First-principles data

CuAu-ordered silver indium selenide [P4̄m2] by AM05 → average volume per atom 27.6 Å³/atom [experiment: AgInSe2 (I-42d): volume = 27.00 Å³/atom (diffraction)]
rhombohedral chromium tribromide by LDA → average volume per atom 24.0 Å³/atom [experiment: volume = 25.74 Å³/atom (diffraction)]
ordered Sc₀.₅Ga₀.₅N [R3̄m] by r2SCAN → average volume per atom 10.4 Å³/atom
chalcopyrite silver aluminum telluride by PET-MAD-S 1.6+D3(BJ) (machine-learned potential) → average volume per atom 30.1 Å³/atom [experiment: volume = 29.31 Å³/atom (diffraction)]
ilmenite NiTiO3 [R-3] by PBEsol (remark: not the ground state) → average volume per atom 9.8 Å³/atom [experiment: volume = 10.08 Å³/atom (diffraction)]
B2 rhodium aluminide [Pm3̄m] by r2SCAN → average volume per atom 13.2 Å³/atom
SnMo₃ [P6₃/mmc] by PET-OMat-S (machine-learned potential) → average volume per atom 17.2 Å³/atom
Li2SO [P63mc] by MACE-MPA-0 (machine-learned potential) → average volume per atom 12.6 Å³/atom